Relaxed structures from a DFT study of K on Al's site in AlSb (F-43m)

They can include metastable forms and reference structures, such as a clean host or a free molecule. Learned potentials proposed many of the starting structures, and made any amorphous part.

A periodic cell (Al63KSb64, charge +1, atomic moments summing to 0.5 μB), relaxed in r2SCAN+rVV10:
128
Lattice="-12.3163 0 12.3163 0 12.3163 12.3163 -12.3163 12.3163 0" pbc="T T T"
Al -6.092 6.076 0.022
Al -6.192 3.121 3.09
Al -3.075 6.145 3.075
Al -9.25 6.237 3.069
Al -3.228 0.201 3.22
Al -12.358 9.178 3.229
Sb -4.629 4.635 4.628
Sb -7.697 7.741 4.621
Sb -10.783 10.8 4.623
Sb -13.838 13.914 4.674
Al -9.223 3.113 6.127
Al -0.025 6.073 6.093
Al -9.242 15.352 6.141
Al -6.152 0.03 6.153
Al -3.092 3.12 6.193
Al -12.291 6.067 6.228
Al -6.16 6.189 6.159
Al -15.38 9.185 6.198
Al -9.253 9.248 6.169
Al -12.333 12.306 6.177
Al -6.159 12.295 6.16
Sb -7.69 4.633 7.689
Sb -10.776 7.682 7.701
Sb -4.622 7.739 7.696
Sb -13.855 10.753 7.708
Sb -7.71 10.779 7.71
Sb -16.927 13.847 7.703
Sb -10.791 13.852 7.708
Sb -13.868 16.964 7.737
Al -9.086 0.184 9.082
Al -6.127 3.114 9.223
Al -9.242 6.145 9.242
Al -12.315 9.21 9.248
Al -15.392 12.296 9.24
Al -9.249 12.316 9.25
Al -12.329 15.392 9.245
Al -6.141 15.353 9.239
Al -9.226 18.416 9.225
Al -3.069 6.238 9.25
Al -18.437 9.189 9.251
Al -6.167 9.25 9.254
Sb -10.776 4.594 10.769
Sb -13.853 7.671 10.782
Sb -7.7 7.683 10.776
Sb -16.924 10.755 10.777
Sb -10.777 10.758 10.778
Sb -4.622 10.807 10.78
Sb -13.854 13.838 10.779
Sb -19.962 13.908 10.793
Sb -7.709 13.855 10.789
Sb -10.789 16.933 10.787
Sb -16.897 16.957 10.763
Sb -13.823 20.105 10.816
Al -12.317 6.12 12.316
Al -6.225 6.067 12.287
Al -21.414 9.182 12.282
Al -15.386 9.211 12.319
Al -9.247 9.209 12.315
Al -18.457 12.306 12.3
Al -12.316 12.292 12.318
Al -6.18 12.307 12.331
Al -21.639 15.321 12.341
Al -15.388 15.39 12.306
Al -9.246 15.394 12.328
Al -12.319 18.488 12.316
K -12.333 23.321 12.317
Al -3.231 9.184 12.358
Sb -23.229 13.722 13.722
Sb -16.925 13.851 13.842
Sb -4.677 13.917 13.831
Sb -20.057 16.856 13.849
Sb -13.845 16.932 13.845
Sb -10.817 20.1 13.823
Sb -13.863 4.596 13.858
Sb -16.933 7.683 13.859
Sb -10.782 7.67 13.851
Sb -20.011 10.801 13.853
Sb -13.855 10.757 13.856
Sb -7.709 10.754 13.855
Sb -10.779 13.84 13.855
Sb -7.736 16.966 13.865
Sb -17.024 19.885 13.876
Sb -14.446 22.74 14.451
Al -21.622 12.371 15.329
Al -24.605 15.325 15.311
Al -18.465 9.249 15.382
Al -12.318 9.209 15.387
Al -6.201 9.184 15.379
Al -15.383 12.316 15.385
Al -9.24 12.297 15.392
Al -18.493 15.349 15.392
Al -12.305 15.392 15.389
Al -21.57 18.429 15.377
Al -15.408 18.414 15.41
Sb -13.859 7.684 16.935
Sb -16.924 10.78 16.925
Sb -10.777 10.754 16.923
Sb -20.026 13.807 16.927
Sb -7.702 13.846 16.925
Sb -13.843 13.854 16.927
Sb -23.099 16.861 16.893
Sb -16.943 16.871 16.942
Sb -10.763 16.959 16.9
Sb -20.023 19.952 16.929
Sb -13.874 19.884 17.027
Sb -16.969 23.009 16.966
Al -9.252 9.188 18.434
Al -15.381 9.251 18.468
Al -12.3 12.306 18.455
Al -15.394 15.351 18.495
Al -18.474 18.423 18.474
Sb -23.075 19.893 19.931
Sb -13.854 10.808 20.013
Sb -16.926 13.805 20.027
Sb -10.797 13.91 19.962
Sb -20.007 16.875 20.006
Sb -16.93 19.955 20.02
Sb -19.968 23.014 19.966
Sb -13.852 16.86 20.056
Al -12.281 9.186 21.409
Al -15.32 12.387 21.631
Al -12.357 15.32 21.638
Al -15.381 18.432 21.568
Sb -22.515 22.744 22.518
Sb -16.896 16.864 23.097
Sb -19.932 19.893 23.074
Sb -13.702 13.72 23.249
Al -15.311 15.324 24.591

A periodic cell (Al63KSb64, charge -2), relaxed in r2SCAN+rVV10:
128
Lattice="-12.3163 0 12.3163 0 12.3163 12.3163 -12.3163 12.3163 0" pbc="T T T"
Al -6.134 3.091 3.087
Al -9.235 6.189 3.083
Al -12.342 9.214 3.153
Al -15.43 12.298 3.162
Sb -4.606 4.648 4.635
Sb -7.685 7.723 4.631
Sb -10.758 10.794 4.609
Sb -13.847 13.889 4.608
Al -0.007 6.096 6.09
Al -12.326 12.318 6.131
Al -6.229 12.317 6.089
Al -9.23 3.091 6.183
Al -12.314 6.165 6.166
Al -6.139 6.194 6.177
Al -9.232 9.272 6.163
Al -18.472 12.322 6.165
Al -15.376 15.411 6.165
Sb -7.681 4.647 7.711
Sb -10.768 7.715 7.697
Sb -4.593 7.736 7.724
Sb -13.86 10.786 7.691
Sb -7.683 10.787 7.722
Sb -16.933 13.876 7.699
Sb -10.787 13.856 7.688
Sb -13.857 16.958 7.721
Al -12.333 3.155 9.217
Al -12.319 9.247 9.234
Al -21.472 12.3 9.207
Al -15.397 12.326 9.235
Al -9.235 12.338 9.241
Al -12.303 15.408 9.241
Al -9.231 6.182 9.255
Al -6.106 9.292 9.281
Al -18.465 15.412 9.257
Al -15.353 18.537 9.278
Sb -10.75 4.624 10.784
Sb -13.858 7.706 10.774
Sb -7.679 7.73 10.778
Sb -16.939 10.786 10.773
Sb -10.772 10.787 10.782
Sb -4.547 10.82 10.816
Sb -20.021 13.89 10.786
Sb -13.852 13.869 10.78
Sb -7.687 13.863 10.793
Sb -10.772 16.949 10.794
Sb -16.91 16.96 10.777
Sb -13.82 20.09 10.814
K -1.162 11.143 11.157
Al -15.419 3.154 12.301
Al -12.326 6.142 12.308
Al -6.229 6.094 12.31
Al -18.469 6.165 12.321
Al -21.48 9.215 12.293
Al -15.398 9.247 12.314
Al -9.233 9.246 12.332
Al -18.499 12.319 12.308
Al -12.309 12.331 12.324
Al -6.123 12.339 12.339
Al -15.392 15.408 12.33
Al -9.222 15.414 12.329
Al -12.298 18.514 12.335
Al -21.71 15.25 12.393
Al -15.446 21.511 12.55
Sb -23.395 13.556 13.554
Sb -16.944 13.858 13.848
Sb -20.093 16.86 13.816
Sb -13.85 4.624 13.883
Sb -16.936 7.715 13.865
Sb -10.786 7.694 13.851
Sb -20.023 10.795 13.876
Sb -13.852 10.787 13.861
Sb -7.687 10.794 13.863
Sb -10.764 13.87 13.869
Sb -4.583 13.876 13.877
Sb -13.84 16.949 13.861
Sb -7.687 16.951 13.877
Sb -17.037 19.914 13.893
Sb -10.763 20.058 13.87
Sb -13.908 23.054 14.096
Al -21.709 12.4 15.241
Al -24.555 15.251 15.238
Al -15.378 6.182 15.402
Al -12.303 9.247 15.402
Al -18.468 9.272 15.401
Al -15.391 12.338 15.399
Al -9.22 12.331 15.414
Al -18.517 15.384 15.379
Al -12.303 15.414 15.412
Al -21.574 18.433 15.377
Al -15.403 18.457 15.414
Al -18.494 21.547 15.415
Sb -10.771 10.795 16.948
Sb -20.094 13.824 16.856
Sb -13.839 13.863 16.947
Sb -7.684 13.881 16.949
Sb -23.135 16.861 16.859
Sb -16.962 16.915 16.919
Sb -10.756 16.952 16.948
Sb -20.034 19.982 16.917
Sb -13.856 7.73 16.955
Sb -16.911 10.788 16.952
Sb -13.862 19.976 16.968
Sb -16.977 23.086 16.972
Al -21.572 15.383 18.432
Al -15.352 9.293 18.529
Al -12.294 12.34 18.513
Al -15.401 15.411 18.461
Al -18.481 18.466 18.471
Al -21.536 21.547 18.456
Al -15.401 21.548 18.475
Sb -17.034 13.89 19.918
Sb -23.056 19.916 19.915
Sb -20.034 16.915 19.989
Sb -13.859 16.964 19.979
Sb -16.937 20.005 20.013
Sb -19.98 23.086 19.976
Sb -13.817 10.821 20.088
Sb -10.756 13.878 20.053
Al -15.434 12.555 21.516
Al -18.49 15.412 21.55
Al -21.537 18.459 21.548
Al -24.398 21.514 21.508
Al -18.474 21.548 21.549
Al -15.397 18.47 21.552
Sb -22.855 23.058 23.047
Sb -13.887 14.086 23.064
Sb -16.971 16.966 23.091
Sb -19.982 19.977 23.088

A periodic cell (Al63KSb64), relaxed in r2SCAN+rVV10:
128
Lattice="-12.3163 0 12.3163 0 12.3163 12.3163 -12.3163 12.3163 0" pbc="T T T"
Al -6.191 3.12 3.088
Al -3.067 6.135 3.066
Al -9.257 6.241 3.062
Al -3.212 0.212 3.211
Al -12.364 9.197 3.226
Sb -4.63 4.637 4.627
Sb -7.7 7.736 4.619
Sb -10.772 10.808 4.62
Sb -13.829 13.929 4.665
Al -9.227 3.118 6.128
Al -0.016 6.072 6.09
Al -9.236 15.372 6.146
Al -6.158 0.017 6.156
Al -3.091 3.12 6.19
Al -12.302 6.071 6.229
Al -6.16 6.189 6.158
Al -15.38 9.204 6.183
Al -9.257 9.248 6.168
Al -12.329 12.315 6.17
Al -6.159 12.289 6.159
Sb -7.69 4.638 7.69
Sb -10.776 7.679 7.705
Sb -4.62 7.735 7.698
Sb -13.854 10.764 7.707
Sb -7.714 10.777 7.714
Sb -16.932 13.851 7.702
Sb -10.791 13.863 7.708
Sb -13.87 16.966 7.736
Al -9.106 0.208 9.106
Al -6.128 3.118 9.227
Al -12.318 9.215 9.245
Al -15.397 12.304 9.24
Al -9.251 12.324 9.248
Al -12.328 15.403 9.249
Al -6.146 15.372 9.236
Al -9.229 18.44 9.228
Al -9.254 6.133 9.253
Al -3.063 6.241 9.256
Al -18.456 9.206 9.254
Al -6.169 9.248 9.257
Sb -10.782 4.573 10.782
Sb -13.851 7.673 10.783
Sb -7.705 7.678 10.776
Sb -16.929 10.762 10.78
Sb -10.779 10.762 10.779
Sb -4.622 10.809 10.772
Sb -13.856 13.844 10.779
Sb -19.97 13.928 10.805
Sb -7.71 13.863 10.788
Sb -10.79 16.948 10.79
Sb -16.9 16.965 10.765
Sb -13.826 20.116 10.808
Al -12.318 6.114 12.318
Al -6.23 6.07 12.302
Al -21.409 9.2 12.271
Al -15.39 9.215 12.317
Al -9.246 9.214 12.317
Al -18.464 12.316 12.306
Al -12.318 12.3 12.318
Al -6.173 12.316 12.328
Al -15.387 15.403 12.308
Al -9.25 15.403 12.327
Al -6.091 18.39 12.331
Al -12.318 18.51 12.317
K -12.321 23.324 12.316
Al -3.228 9.196 12.362
Al -21.653 15.309 12.389
Sb -23.23 13.668 13.724
Sb -16.926 13.863 13.845
Sb -4.665 13.928 13.828
Sb -13.845 16.947 13.845
Sb -10.809 20.118 13.825
Sb -13.855 4.575 13.855
Sb -16.93 7.68 13.858
Sb -10.783 7.673 13.851
Sb -20.014 10.809 13.864
Sb -13.857 10.761 13.857
Sb -7.708 10.763 13.853
Sb -10.779 13.843 13.856
Sb -20.063 16.868 13.858
Sb -7.736 16.967 13.867
Sb -17.023 19.898 13.863
Sb -14.451 22.747 14.449
Al -21.603 12.399 15.349
Al -24.562 15.312 15.299
Al -18.467 9.249 15.377
Al -12.317 9.214 15.389
Al -6.183 9.204 15.379
Al -15.385 12.324 15.385
Al -9.239 12.304 15.396
Al -18.489 15.37 15.399
Al -12.308 15.403 15.386
Al -21.561 18.447 15.39
Al -15.407 18.438 15.406
Sb -13.859 7.679 16.93
Sb -16.92 10.777 16.92
Sb -10.78 10.762 16.928
Sb -20.01 13.823 16.943
Sb -13.845 13.863 16.925
Sb -7.703 13.852 16.93
Sb -23.094 16.869 16.889
Sb -16.942 16.899 16.942
Sb -10.765 16.965 16.899
Sb -20.019 19.986 16.933
Sb -13.863 19.897 17.023
Sb -16.963 23.037 16.962
Al -15.378 9.249 18.467
Al -9.255 9.205 18.455
Al -12.305 12.315 18.463
Al -15.399 15.37 18.489
Al -18.476 18.45 18.475
Sb -23.09 19.899 19.93
Sb -13.863 10.809 20.013
Sb -16.943 13.822 20.01
Sb -10.805 13.928 19.97
Sb -20.01 16.901 20.01
Sb -16.934 19.986 20.019
Sb -19.986 23.043 19.985
Sb -13.858 16.868 20.062
Al -12.271 9.199 21.409
Al -15.349 12.398 21.603
Al -15.39 18.447 21.561
Al -12.389 15.311 21.652
Sb -22.502 22.747 22.502
Sb -16.89 16.87 23.093
Sb -19.931 19.9 23.089
Sb -13.725 13.67 23.229
Al -15.299 15.314 24.561

A periodic cell (Al63KSb64, charge -1, atomic moments summing to 0.5 μB), relaxed in r2SCAN+rVV10:
128
Lattice="-12.3163 0 12.3163 0 12.3163 12.3163 -12.3163 12.3163 0" pbc="T T T"
Al -6.164 3.109 3.075
Al -9.244 6.22 3.056
Al -3.166 0.136 3.166
Al -12.335 9.159 3.216
Sb -4.614 4.642 4.614
Sb -7.692 7.728 4.612
Sb -10.767 10.802 4.609
Sb -13.824 13.917 4.625
Al -9.232 3.112 6.135
Al -12.322 12.324 6.15
Al -6.16 0.028 6.16
Al -3.075 3.109 6.165
Al -6.153 6.181 6.154
Al -9.252 9.244 6.159
Al -6.157 12.295 6.156
Sb -7.69 4.638 7.691
Sb -10.775 7.682 7.702
Sb -4.611 7.727 7.692
Sb -13.852 10.776 7.687
Sb -7.706 10.771 7.707
Sb -16.928 13.874 7.695
Sb -10.777 13.869 7.691
Sb -13.857 16.965 7.708
Al -9.108 0.123 9.109
Al -6.134 3.112 9.234
Al -3.055 6.22 9.246
Al -18.466 9.234 9.235
Al -12.315 9.233 9.232
Al -15.39 12.322 9.225
Al -9.236 12.332 9.236
Al -12.313 15.413 9.233
Al -9.249 6.142 9.251
Al -6.156 9.245 9.253
Sb -10.777 4.583 10.779
Sb -13.846 7.691 10.774
Sb -7.7 7.684 10.775
Sb -16.924 10.78 10.767
Sb -10.77 10.778 10.769
Sb -4.606 10.803 10.768
Sb -19.989 13.91 10.786
Sb -13.85 13.864 10.768
Sb -7.691 13.869 10.778
Sb -16.908 16.966 10.765
Sb -10.775 16.956 10.775
Sb -13.822 20.094 10.785
Al -18.413 6.11 12.312
Al -12.312 6.132 12.311
Al -21.448 9.225 12.258
Al -15.385 9.237 12.307
Al -9.233 9.234 12.314
Al -3.217 9.156 12.338
Al -18.471 12.321 12.299
Al -12.308 12.322 12.309
Al -6.149 12.325 12.322
Al -15.388 15.409 12.308
Al -9.233 15.413 12.314
Al -18.553 18.386 12.31
Al -12.312 18.507 12.313
Al -21.639 15.314 12.376
K -12.452 23.462 12.429
Sb -23.209 13.712 13.744
Sb -13.847 4.59 13.848
Sb -10.775 7.69 13.844
Sb -13.848 10.782 13.849
Sb -16.93 13.865 13.843
Sb -4.625 13.918 13.823
Sb -13.845 16.951 13.847
Sb -10.783 20.094 13.823
Sb -16.921 7.697 13.85
Sb -20.017 10.808 13.857
Sb -7.688 10.777 13.851
Sb -10.767 13.863 13.85
Sb -20.067 16.869 13.858
Sb -7.707 16.965 13.856
Sb -17.037 19.901 13.855
Sb -14.504 22.571 14.505
Al -21.595 12.401 15.347
Al -24.55 15.342 15.311
Al -15.372 6.153 15.375
Al -12.305 9.237 15.386
Al -18.467 9.257 15.372
Al -15.385 12.331 15.386
Al -9.223 12.322 15.391
Al -18.485 15.379 15.401
Al -12.306 15.409 15.389
Al -21.549 18.467 15.388
Al -15.404 18.458 15.404
Al -18.471 21.549 15.395
Sb -13.847 7.698 16.924
Sb -16.919 10.779 16.921
Sb -10.766 10.781 16.925
Sb -20.007 13.829 16.942
Sb -13.842 13.864 16.931
Sb -7.693 13.875 16.928
Sb -23.085 16.901 16.895
Sb -16.938 16.914 16.938
Sb -10.764 16.967 16.91
Sb -20.011 20.01 16.93
Sb -13.855 19.903 17.035
Sb -16.972 23.107 16.972
Al -12.311 6.108 18.414
Al -9.234 9.235 18.467
Al -15.37 9.256 18.47
Al -12.298 12.322 18.473
Al -21.542 15.392 18.456
Al -15.401 15.378 18.486
Al -18.471 18.469 18.471
Al -15.396 21.549 18.471
Al -12.311 18.387 18.552
Sb -23.088 19.942 19.94
Sb -13.854 10.807 20.02
Sb -16.942 13.827 20.007
Sb -10.784 13.911 19.991
Sb -20.006 16.922 20.007
Sb -16.931 20.01 20.011
Sb -19.964 23.089 19.965
Sb -13.86 16.871 20.065
Al -12.254 9.223 21.449
Al -18.455 15.391 21.543
Al -21.537 18.473 21.54
Al -15.389 18.467 21.549
Al -15.344 12.402 21.596
Al -12.375 15.32 21.636
Sb -22.647 22.846 22.649
Sb -16.896 16.902 23.085
Sb -19.94 19.944 23.091
Sb -13.746 13.723 23.205
Al -15.312 15.346 24.551

A periodic cell (Al63KSb64, charge -2), relaxed in r2SCAN+rVV10:
128
Lattice="-12.3163 0 12.3163 0 12.3163 12.3163 -12.3163 12.3163 0" pbc="T T T"
Al -3.162 0.016 3.148
Al -9.25 6.188 3.061
Sb -4.619 4.631 4.613
Sb -7.7 7.713 4.612
Sb -10.775 10.785 4.591
Sb -13.847 13.873 4.595
Al -3.083 3.071 6.145
Al -0.012 6.138 6.143
Al -9.261 9.24 6.149
Al -12.336 12.302 6.135
Al -9.245 15.384 6.145
Al -6.234 0.015 6.223
Al -6.158 6.172 6.156
Al -6.18 12.3 6.161
Sb -7.698 4.631 7.693
Sb -10.779 7.679 7.7
Sb -4.614 7.714 7.697
Sb -13.871 10.76 7.683
Sb -7.71 10.754 7.709
Sb -10.791 13.842 7.687
Sb -16.95 13.867 7.699
Sb -13.877 16.935 7.699
Al -6.162 3.088 9.243
Al -9.248 6.151 9.249
Al -3.067 6.189 9.249
Al -12.33 9.222 9.228
Al -15.408 12.308 9.22
Al -9.247 12.31 9.236
Al -12.323 15.393 9.228
Al -6.157 15.384 9.234
Al -9.238 18.468 9.228
Al -6.147 9.243 9.26
Sb -10.777 4.595 10.778
Sb -13.864 7.681 10.774
Sb -7.702 7.684 10.777
Sb -16.949 10.773 10.764
Sb -10.784 10.759 10.774
Sb -4.588 10.789 10.776
Sb -7.697 13.841 10.781
Sb -20.028 13.868 10.769
Sb -13.869 13.852 10.767
Sb -16.937 16.946 10.768
Sb -10.79 16.937 10.776
Sb -13.827 20.059 10.764
Al -6.276 6.035 12.313
Al -12.325 6.13 12.315
Al -15.404 9.234 12.303
Al -9.237 9.225 12.323
Al -18.5 12.313 12.305
Al -12.322 12.313 12.307
Al -6.145 12.304 12.327
Al -15.406 15.399 12.313
Al -9.237 15.397 12.309
Al -12.325 18.493 12.319
Al -6.157 18.464 12.318
Al -15.525 21.418 12.331
Al -21.647 15.3 12.36
K -12.938 23.809 12.708
Sb -20.043 10.783 13.847
Sb -23.21 13.744 13.766
Sb -10.775 13.85 13.85
Sb -16.948 13.852 13.846
Sb -4.598 13.879 13.827
Sb -17.076 19.861 13.837
Sb -10.759 20.054 13.816
Sb -13.862 4.594 13.858
Sb -16.944 7.705 13.857
Sb -10.787 7.684 13.854
Sb -13.864 10.775 13.85
Sb -7.69 10.761 13.865
Sb -20.099 16.845 13.863
Sb -13.867 16.94 13.856
Sb -7.706 16.936 13.864
Sb -14.693 22.265 14.688
Al -21.605 12.387 15.337
Al -24.561 15.353 15.339
Al -15.384 6.161 15.38
Al -12.313 9.24 15.395
Al -18.486 9.265 15.381
Al -15.398 12.326 15.393
Al -9.228 12.313 15.397
Al -18.5 15.372 15.404
Al -12.317 15.399 15.39
Al -6.147 15.392 15.385
Al -21.568 18.451 15.4
Al -15.413 18.471 15.414
Al -18.456 21.537 15.411
Al -12.32 21.449 15.484
Sb -13.863 7.708 16.938
Sb -16.934 10.783 16.937
Sb -10.775 10.781 16.94
Sb -20.028 13.824 16.939
Sb -13.848 13.854 16.938
Sb -7.7 13.871 16.934
Sb -23.114 16.92 16.933
Sb -16.947 16.907 16.935
Sb -10.772 16.944 16.924
Sb -20.02 19.996 16.927
Sb -13.822 19.885 17.044
Sb -17.039 23.139 17.029
Al -15.41 21.54 18.436
Al -15.376 9.268 18.492
Al -12.31 12.319 18.496
Al -15.415 15.37 18.485
Al -9.242 15.406 18.464
Al -18.485 18.454 18.474
Al -21.56 21.529 18.47
Al -12.314 18.371 18.563
Sb -16.958 13.824 20.009
Sb -10.766 13.872 20.016
Sb -20.025 16.911 20.014
Sb -23.105 19.975 19.985
Sb -16.934 20.003 19.998
Sb -20.03 23.065 20.016
Sb -13.842 10.789 20.051
Sb -13.876 16.872 20.058
Al -15.412 18.458 21.548
Al -18.478 21.531 21.541
Al -24.524 21.589 21.55
Al -21.527 24.619 21.523
Al -15.351 12.401 21.586
Al -12.349 15.355 21.59
Sb -23.005 23.124 23.022
Sb -13.803 13.846 23.129
Sb -16.956 16.938 23.096
Sb -19.992 19.979 23.088
Al -15.363 15.388 24.549
Al -21.539 21.584 24.531

A periodic cell (Al63KSb64, charge -2), relaxed in r2SCAN+rVV10:
128
Lattice="-12.3163 0 12.3163 0 12.3163 12.3163 -12.3163 12.3163 0" pbc="T T T"
Al -6.142 3.077 3.065
Sb -4.618 4.631 4.613
Sb -7.699 7.71 4.61
Sb -10.775 10.783 4.594
Sb -13.853 13.87 4.597
Al -3.087 3.069 6.147
Al -0.02 6.136 6.145
Al -9.257 9.239 6.148
Al -12.337 12.301 6.135
Al -6.184 12.299 6.15
Al -9.25 15.383 6.144
Al -6.158 6.172 6.155
Sb -7.697 4.63 7.691
Sb -10.776 7.681 7.699
Sb -4.612 7.712 7.696
Sb -13.871 10.759 7.683
Sb -7.706 10.754 7.706
Sb -10.792 13.841 7.687
Sb -16.953 13.86 7.7
Sb -13.88 16.93 7.701
Al -6.168 3.081 9.241
Al -9.239 6.158 9.248
Al -3.073 6.181 9.249
Al -12.327 9.224 9.225
Al -15.408 12.305 9.221
Al -9.244 12.31 9.233
Al -12.324 15.389 9.229
Al -6.162 15.388 9.232
Al -9.243 18.465 9.228
Al -6.137 9.249 9.256
Sb -10.77 4.604 10.775
Sb -13.864 7.683 10.769
Sb -7.691 7.691 10.775
Sb -16.95 10.771 10.765
Sb -10.78 10.759 10.771
Sb -4.579 10.794 10.777
Sb -13.867 13.845 10.767
Sb -7.696 13.84 10.779
Sb -20.032 13.864 10.772
Sb -16.943 16.936 10.767
Sb -10.79 16.932 10.776
Sb -13.835 20.05 10.768
Al -6.281 6.029 12.31
Al -12.324 6.135 12.312
Al -15.403 9.232 12.302
Al -9.233 9.226 12.32
Al -18.501 12.309 12.306
Al -12.318 12.309 12.307
Al -6.145 12.304 12.325
Al -15.406 15.393 12.311
Al -9.238 15.393 12.309
Al -12.327 18.485 12.32
Al -6.166 18.47 12.317
Al -15.533 21.408 12.335
Al -21.658 15.293 12.359
K -13.036 23.871 12.638
Sb -13.859 10.769 13.847
Sb -23.225 13.733 13.767
Sb -16.948 13.847 13.845
Sb -4.595 13.878 13.823
Sb -17.083 19.852 13.839
Sb -10.76 20.042 13.819
Sb -13.86 4.601 13.857
Sb -16.944 7.704 13.853
Sb -10.782 7.684 13.85
Sb -20.042 10.78 13.85
Sb -7.689 10.761 13.864
Sb -10.774 13.845 13.85
Sb -20.106 16.839 13.861
Sb -13.868 16.933 13.856
Sb -7.706 16.933 13.862
Sb -14.686 22.27 14.681
Al -21.61 12.382 15.337
Al -24.57 15.351 15.34
Al -15.387 6.163 15.381
Al -12.309 9.237 15.393
Al -18.483 9.261 15.382
Al -15.394 12.321 15.387
Al -9.228 12.31 15.398
Al -18.5 15.371 15.399
Al -12.316 15.395 15.388
Al -21.571 18.448 15.4
Al -15.41 18.469 15.412
Al -9.247 18.496 15.379
Al -18.462 21.533 15.411
Al -3.172 12.329 15.472
Al -12.314 21.459 15.471
Sb -13.862 7.709 16.935
Sb -16.93 10.781 16.933
Sb -10.772 10.775 16.941
Sb -20.034 13.827 16.932
Sb -13.849 13.851 16.934
Sb -7.694 13.867 16.928
Sb -23.119 16.919 16.933
Sb -16.95 16.909 16.932
Sb -10.768 16.935 16.922
Sb -20.025 19.994 16.929
Sb -13.816 19.892 17.032
Sb -17.048 23.132 17.033
Al -15.405 21.539 18.433
Al -15.376 9.265 18.491
Al -12.31 12.317 18.49
Al -6.243 12.327 18.545
Al -15.416 15.371 18.476
Al -9.234 15.401 18.461
Al -12.305 18.381 18.548
Al -18.485 18.455 18.473
Al -21.565 21.523 18.474
Sb -13.841 10.789 20.048
Sb -16.97 13.83 19.997
Sb -10.764 13.87 20.008
Sb -20.029 16.914 20.01
Sb -13.882 16.892 20.033
Sb -23.113 19.973 19.99
Sb -16.936 20.007 19.993
Sb -20.044 23.062 20.025
Al -15.413 18.465 21.543
Al -18.479 21.532 21.541
Al -21.542 24.617 21.535
Al -15.359 12.406 21.568
Al -12.333 15.393 21.553
Al -24.536 21.584 21.557
Sb -23.02 23.118 23.043
Sb -13.828 13.911 23.069
Sb -16.963 16.95 23.09
Sb -20.001 19.984 23.084
Al -21.542 21.576 24.544
Al -15.373 15.408 24.552

A periodic cell (Al26KSb27, charge -2), relaxed in r2SCAN+rVV10 with forces of up to 0.11 eV/Å left:
54
Lattice="9.2372 0 -9.2372 0 9.2372 -9.2372 9.2372 9.2372 0" pbc="T T T"
K 17.906 17.566 -17.934
Sb 10.624 10.697 -17.083
Sb 13.719 13.709 -16.998
Sb 16.069 16.076 -16.085
Al 12.26 9.352 -15.498
Al 15.37 12.309 -15.404
Al 12.341 15.39 -15.419
Sb 10.773 7.733 -13.922
Sb 13.846 10.748 -13.875
Sb 7.722 10.839 -13.91
Sb 10.775 13.868 -13.907
Sb 16.966 13.709 -13.756
Sb 13.767 17.006 -13.808
Al 9.23 9.26 -12.367
Al 12.334 12.343 -12.366
Al 15.386 15.393 -12.386
Al 12.33 6.219 -12.348
Al 15.471 9.359 -12.28
Al 9.346 15.469 -12.349
Sb 10.791 4.65 -10.827
Sb 7.689 7.713 -10.829
Sb 13.899 7.738 -10.792
Sb 4.634 10.842 -10.832
Sb 10.785 10.796 -10.817
Sb 7.749 13.935 -10.818
Sb 13.879 13.87 -10.813
Sb 10.808 17.011 -10.813
Sb 17.045 10.704 -10.636
Al 12.34 15.462 -9.358
Al 9.243 6.179 -9.277
Al 6.155 9.274 -9.293
Al 12.334 9.263 -9.256
Al 9.249 12.35 -9.271
Al 15.454 12.334 -9.334
Sb 13.878 10.842 -7.751
Sb 10.803 13.928 -7.771
Sb 7.698 4.66 -7.723
Sb 10.79 7.716 -7.722
Sb 4.609 7.753 -7.742
Sb 7.706 10.804 -7.734
Al 9.311 3.087 -6.252
Al 3.097 3.146 -6.209
Al 6.187 6.248 -6.197
Al 9.262 9.277 -6.181
Al 6.091 0.047 -6.122
Al 9.236 15.271 -6.068
Sb 4.642 4.689 -4.661
Sb 10.797 10.844 -4.655
Sb 7.726 7.758 -4.619
Al 3.038 0.051 -3.071
Al 6.194 3.149 -3.118
Al 9.228 12.212 -2.984
Al 2.957 2.979 -0.032
Al 6.042 6.038 -0.017
